First-principles data

compound, symmetry, system, functional, remark, result, expt.
ZnGeTe2, P3m1, -, PBEsol on HSE06 bands + spin-orbit coupling, -, "directionally averaged electron mobility at 300 K 212.9 cm²/(V s); μn (⊥ c, T = 300 K) 255.3 cm²/(V s); μn (∥ c, T = 300 K) 128.0 cm²/(V s); hole mobility μh at 300 K (averaged over directions) 69.41 cm²/(V s); hole drift mobility μp (⊥ c, T = 300 K) 85.06 cm²/(V s); hole drift mobility μp (∥ c, T = 300 K) 38.11 cm²/(V s)", -
orthorhombic Sc2Se3, "Immm, #71", uniaxial strain ε = -0.5% along [010], PBEsol on HSE06 bands + spin-orbit coupling, -, "directionally averaged electron mobility at 300 K 88.56 cm²/(V s); longitudinal electron mobility (parallel to stress, 300 K) 39.15 cm²/(V s); μn (⊥ stress, avg., 300 K) 113.3 cm²/(V s); hole mobility μh at 300 K (averaged over directions) 162.1 cm²/(V s); hole mobility along the stress direction at 300 K 144.2 cm²/(V s); average μh normal to the stress axis at 300 K 171.0 cm²/(V s)", -
wurtzite ZnO, "P6_3mc, #186", "+3.6% shear, axes [1-100] and [11-20]", PBEsol on HSE06 bands + spin-orbit coupling, -, directionally averaged electron mobility at 300 K 340.2 cm²/(V s), "unstrained ZnO (wurtzite, P63mc): electron mobility = 200 cm²/(V s) (bulk)"
rhombohedral GaAlB2N4, "R3m, #160", under 20 GPa, PBEsol on HSE06 bands + spin-orbit coupling, -, "directionally averaged electron mobility at 300 K 285.3 cm²/(V s); μn (⊥ c, T = 300 K) 246.8 cm²/(V s); μn (∥ c, T = 300 K) 362.3 cm²/(V s); hole mobility μh at 300 K (averaged over directions) 33.79 cm²/(V s); hole drift mobility μp (⊥ c, T = 300 K) 49.77 cm²/(V s); hole drift mobility μp (∥ c, T = 300 K) 1.835 cm²/(V s)", -
cubic MgTe, "F-43m, #216", uniaxial strain ε = +1.2% along [110], PBEsol on HSE06 bands + spin-orbit coupling, -, "directionally averaged electron mobility at 300 K 432.9 cm²/(V s); longitudinal electron mobility (parallel to stress, 300 K) 439.4 cm²/(V s); μn (⊥ stress, avg., 300 K) 429.7 cm²/(V s); hole mobility μh at 300 K (averaged over directions) 36.32 cm²/(V s); hole mobility along the stress direction at 300 K 24.33 cm²/(V s); average μh normal to the stress axis at 300 K 42.31 cm²/(V s)", -
trigonal AlBPSb, "P3m1, #156", -, PBEsol on HSE06 bands + spin-orbit coupling, -, "directionally averaged electron mobility at 300 K 695.3 cm²/(V s); μn (⊥ c, T = 300 K) 624.6 cm²/(V s); μn (∥ c, T = 300 K) 836.6 cm²/(V s); mean μe in the strained plane at 300 K 624.6 cm²/(V s); cross-plane electron mobility (normal to the strained plane, 300 K) 836.6 cm²/(V s); hole mobility μh at 300 K (averaged over directions) 1257 cm²/(V s)", -
2H-WSe2, -, +0.75% (0001) biaxial strain, PBEsol on HSE06 bands + spin-orbit coupling, doubtful, directionally averaged electron mobility at 300 K 151.4 cm²/(V s); mean μe in the strained plane at 300 K 155.3 cm²/(V s), unstrained WSe2 (P63/mmc): electron mobility = 100 cm²/(V s)
tetragonal CaMgSe2, "P4/mmm, #123", -0.5% (100) biaxial strain, PBEsol on HSE06 bands + spin-orbit coupling, -, "directionally averaged electron mobility at 300 K 89.59 cm²/(V s); mean μe in the strained plane at 300 K 92.79 cm²/(V s); cross-plane electron mobility (normal to the strained plane, 300 K) 83.19 cm²/(V s)", -
trigonal GaBNP, "P3m1, #156", -1.5% (10-10) biaxial strain, PBEsol on HSE06 bands + spin-orbit coupling, -, "directionally averaged electron mobility at 300 K 1039 cm²/(V s); mean μe in the strained plane at 300 K 1087 cm²/(V s); cross-plane electron mobility (normal to the strained plane, 300 K) 943.6 cm²/(V s); hole mobility μh at 300 K (averaged over directions) 301.8 cm²/(V s); average hole drift mobility in the plane of strain at 300 K 339.0 cm²/(V s); mobility of holes along the normal to the strained plane at T = 300 K 227.3 cm²/(V s)", -
hexagonal CsAlSi, "P-6m2, #187", -, PBEsol on HSE06 bands + spin-orbit coupling, -, "directionally averaged electron mobility at 300 K 311.3 cm²/(V s); μn (⊥ c, T = 300 K) 409.5 cm²/(V s); μn (∥ c, T = 300 K) 114.8 cm²/(V s); hole mobility μh at 300 K (averaged over directions) 209.0 cm²/(V s); hole drift mobility μp (⊥ c, T = 300 K) 254.2 cm²/(V s); hole drift mobility μp (∥ c, T = 300 K) 118.8 cm²/(V s)", -
Ga2AlNP2, Imm2, -1% biaxial strain in the (001) plane, PBEsol on HSE06 bands + spin-orbit coupling, -, "directionally averaged electron mobility at 300 K 1382 cm²/(V s); mean μe in the strained plane at 300 K 1202 cm²/(V s); cross-plane electron mobility (normal to the strained plane, 300 K) 1742 cm²/(V s); hole mobility μh at 300 K (averaged over directions) 177.5 cm²/(V s); mobility of holes along the normal to the strained plane at T = 300 K 84.56 cm²/(V s)", -
LiSr2AgP2, P-6m2, -, PBEsol on HSE06 bands + spin-orbit coupling, -, "directionally averaged electron mobility at 300 K 60.52 cm²/(V s); μn (⊥ c, T = 300 K) 79.30 cm²/(V s); μn (∥ c, T = 300 K) 22.95 cm²/(V s); hole mobility μh at 300 K (averaged over directions) 150.5 cm²/(V s); hole drift mobility μp (⊥ c, T = 300 K) 204.7 cm²/(V s); hole drift mobility μp (∥ c, T = 300 K) 42.06 cm²/(V s)", -
1T-HfS2, -, -, PBEsol on HSE06 bands + spin-orbit coupling, -, "directionally averaged electron mobility at 300 K 29.40 cm²/(V s); μn (⊥ c, T = 300 K) 37.76 cm²/(V s); μn (∥ c, T = 300 K) 12.68 cm²/(V s); hole mobility μh at 300 K (averaged over directions) 21.97 cm²/(V s); hole drift mobility μp (⊥ c, T = 300 K) 9.216 cm²/(V s); hole drift mobility μp (∥ c, T = 300 K) 47.47 cm²/(V s)", -
tetragonal InAlN2, "I-42d, #122", -, PBEsol on HSE06 bands + spin-orbit coupling, -, "directionally averaged electron mobility at 300 K 702.4 cm²/(V s); μn (⊥ c, T = 300 K) 734.9 cm²/(V s); μn (∥ c, T = 300 K) 637.3 cm²/(V s); longitudinal electron mobility (parallel to stress, 300 K) 637.3 cm²/(V s); μn (⊥ stress, avg., 300 K) 734.9 cm²/(V s); hole mobility μh at 300 K (averaged over directions) 39.48 cm²/(V s)", -
zinc-blende CdTe, "F-43m, #216", "+2.25% shear, axes [110] and [001]", PBEsol on HSE06 bands + spin-orbit coupling, -, directionally averaged electron mobility at 300 K 1205 cm²/(V s); hole mobility μh at 300 K (averaged over directions) 112.8 cm²/(V s), "unstrained CdTe (F-43m): electron mobility = 1050 cm²/(V s) (295 K), hole mobility = 100 cm²/(V s) (maximum value)"
trigonal ZrSSe, "P3m1, #156", under 3 GPa, PBEsol on HSE06 bands + spin-orbit coupling, -, "directionally averaged electron mobility at 300 K 44.47 cm²/(V s); μn (⊥ c, T = 300 K) 53.62 cm²/(V s); μn (∥ c, T = 300 K) 26.16 cm²/(V s); hole mobility μh at 300 K (averaged over directions) 87.67 cm²/(V s); hole drift mobility μp (⊥ c, T = 300 K) 58.67 cm²/(V s); hole drift mobility μp (∥ c, T = 300 K) 145.7 cm²/(V s)", -